With r2SCAN, we obtain for Hf3Ni3Sb4 in I-43d a formation energy from the elements of -0.60 eV/atom.
With HSE06, on the structure from r2SCANh, we obtain for YSc3O6 in Ia-3 an electronic contribution to the relative permittivity at the HSE06 level of 3.86.
Calculations on LaC in I4/mmm with r2SCAN yield a photon-energy span of the hyperbolic band of 0.43 eV, a CIELAB chroma of 16, a L* value of 75, an a* (+ red, − green) of 1, a b* component in CIE L*a*b* color space of 15.7 and a minimum ħω_p over polarizations of 2.94 eV.
Calculations on Ca5Ga6O14 in Cmc21 with r2SCAN yield a mean atomic volume of 13.6 Å³/atom.
With r2SCAN, we obtain for Sc6Co2In in Immm an average interband ε2 from 800 to 2500 nm of 33.3, a mean absorption cross section per unit volume of a small sphere in water at wavelengths from 700 to 1350 nm of 4.5 μm² per μm³ and a mean absorption cross section per unit volume of a small sphere in water at wavelengths from 400 to 700 nm of 16.2 μm² per μm³.
With r2SCAN, we obtain for Ca5Ge3F in I4/mcm a ρ of 3.36 g/cc, an E_compound − E_competing phases of -5 meV/atom, a cohesive energy of the solid of 3.87 eV/atom and a Fermi-level density of states of 0.41 per eV per atom.
With Boltzmann equation in r2SCAN+rVV10, we obtain for CrSiS3 in R-3 a relative coherence contribution to the lattice thermal conductivity at 300 K (BTE, r2SCAN) of 0.00 % and an average frequency-normalised phonon broadening at 300 K from r2SCAN including dispersion interactions of 0.4 %.
Calculations on Cs12K3Au4 in Im-3m with r2SCAN, from the optical spectrum yield a plasma frequency of the conduction electrons of 1.37 eV.
With Boltzmann equation in r2SCAN, we obtain for K2PdAs2 in Cmcm a relative coherence contribution to the lattice thermal conductivity at 300 K (BTE, r2SCAN) of 12.91 %, a ratio of maximum to minimum directional lattice thermal conductivity at 300 K from the Boltzmann transport equation with the r2SCAN functional of 1.47, a minimum over directions of the lattice thermal conductivity κl at 300 K from r2SCAN Boltzmann transport of 0.69 W/m·K, an average frequency-normalised phonon broadening at 300 K at the r2SCAN level of 5.0 % and an average κL (r2SCAN, 300 K) of 0.797 W/m·K.
With r2SCAN+rVV10, we obtain for Mn3Pd7 in C2/m a photon-energy span of the hyperbolic band of 0.00 eV, a CIELAB chroma of 4, a L* value of 80, an a* (+ red, − green) of -2, a b* component in CIE L*a*b* color space of -3 and a minimum ħω_p over polarizations of 2.65 eV.
Calculations on La2GaN3 in C2/c with derived from AMSET without the carriers' screening of phonons (r2SCAN's bands fitted to HSE06's, with spin-orbit coupling), and from the phonons' Boltzmann equation (r2SCAN+rVV10) yield a maximum n-type thermoelectric figure of merit at 600 K (κL scaled from 300 K) of 0.18.
Calculations on LiTaO2 in P63/mmc with HSE06, on the structure from r2SCAN, of the electrons alone, at long wavelengths yield a HSE06-calculated refractive-index anisotropy Δn of 1.138 and a refractive index n (HSE06) of 2.680.
Calculations on the (10-10) surface of Hf2ZnN in P63/mmc with r2SCAN yield an electron work function of 3.53 eV.
Calculations on BaZnIn in Pnma with r2SCAN yield a magnetic moment per atom of 0.00 μ_B/atom.
Calculations on BaSnO2 in P21/c with HSE06 yield a calculated smallest valence-to-conduction band separation at the same k-point of 2.25 eV, a bandgap calculated with spin–orbit coupling (SOC) of 2.25 eV, a ρ of 6.04 g/cc and an E_compound − E_competing phases of 87 meV/atom.
With Meep, on r2SCAN, we obtain for famatinite-type Cu3AsSe4 a 365 nm extinction ratio as a wire-grid polarizer of 18.4 dB and a transmission of the wire grid at 365 nm of 66 %.
With r2SCAN, we obtain for the (041) surface of CuIn3Se5 in C2221 a surface energy σ of 0.37 J m⁻².
Calculations on ordered Sn0.5Ge0.5O2 in I-4 with r2SCAN yield an ε_elec from r2SCAN of 2.71.
Experiment gives CaCr2O4 (Pnma) a volume of 10.23 Å³/atom (diffraction). With hybrid HSE06, at 300 K with vibrations, we obtain for CaCr2O4 in Pnma a mean atomic volume at 300 K from the HSE06 hybrid functional with lattice vibrations included of 10.30 Å³/atom.
With r2SCAN, we obtain for Zn2WO4 in Imm2 a magnetic moment per atom of 0.00 μ_B/atom.
Calculations on HfZr3O in Pm-3m with r2SCAN yield a formation energy from the elements of -1.18 eV/atom.
With derived from AMSET without the carriers' screening of phonons (r2SCAN's bands fitted to HSE06's, with spin-orbit coupling), and from the phonons' Boltzmann equation (r2SCAN), we obtain for Li2SnS3 in Cc a figure of merit zT at 600 K and optimal hole doping, with κl scaled from its 300 K value of 0.0454.
Calculations on Pt3Te2 in Cmcm with r2SCAN+rVV10 yield a magnetic moment per atom of 0.00 μ_B/atom.
Calculations on Sc4Mg3Cu in P4/mmm with r2SCAN yield a photon-energy span of the hyperbolic band of 0.00 eV, a CIELAB chroma of 4, a L* value of 79, an a* (+ red, − green) of 1, a b* component in CIE L*a*b* color space of 3 and a minimum ħω_p over polarizations of 2.46 eV.